formula  symmetry  case  method  remark  calculated band gap [eV]  experimental value
A-type yttrium oxide  -  -  HSE06 hybrid DFT  -  5.81  Y2O3 (cubic, Ia-3): band gap = 5.6 eV
Sr3Nb2S7  C2/m  at 0.5 GPa  DFT (PBEsol)  -  0.00  -
Hg2SSe  No. 115  +1% biaxial strain in (001), no Poisson relaxation  PBEsol0  -  0.59  -
Ga3AlP4  Amm2  -  PW91  -  1.53  -
Ba2TiSnO6 (barium titanium tin oxide)  No. 123  +1% (001) biaxial strain  HSE06 hybrid DFT  doubtful: the step to a band edge, which was taken from another method's bands, may not hold here  3.21  -
Cu2AlGaO4 (copper aluminum gallium oxide)  No. 164  -  DFT (PBEsol)  -  1.36  CuAl0.5Ga0.5O2 (alloy, R-3m): band gap = 2.84 eV (optical absorption)
In2GaP3 (indium gallium phosphide)  No. 44  -  DFT (PBEsol)  -  0.81  -
SnSi2 (tin silicide)  No. 156  -  HSE06 hybrid DFT  -  0.70  -
Ti-Ni compound Ti2Ni  No. 227  -2.4% axial strain in the [001] direction  DFT (PBEsol)  -  0.00  -
ScCu2AlO4 (scandium copper aluminum oxide)  No. 164  -  GW (G0W0@PBE)  -  3.15  -
CdZnF4  -  sheet, +2.4% uniaxial strain along a shortest lattice vector  LAK  -  4.66  -
InAl2GaP3Sb  P1  -  DFT-LDA  -  0.56  -